We ran r2SCAN meta-GGA on lanthanum hexaboride (Pm-3m, cubic) and found that its volume is 10.2 Å³ per atom. In experiments on it, the volume is 10.26 Å³/atom (diffraction).
We ran r2SCAN meta-GGA on AuZnGa (F-43m) and found that its volume is 18.4 Å³ per atom.
When TaMoTe4 (Pm) is calculated with DFT-LDA (remark: doubtful: it includes the strain energy of another functional's geometry), the energy of formation is -0.31 eV per atom.
When the gallium aluminum oxide GaAl3O6 (Pm, monoclinic) (+2.4% biaxial (001) strain at constant perpendicular cell length) is calculated with PET-OMAD-S (machine-learned potential), the energy relative to the unstrained cell is 18.50 meV/atom and the mean in-plane stress, positive in tension is 12.36 GPa.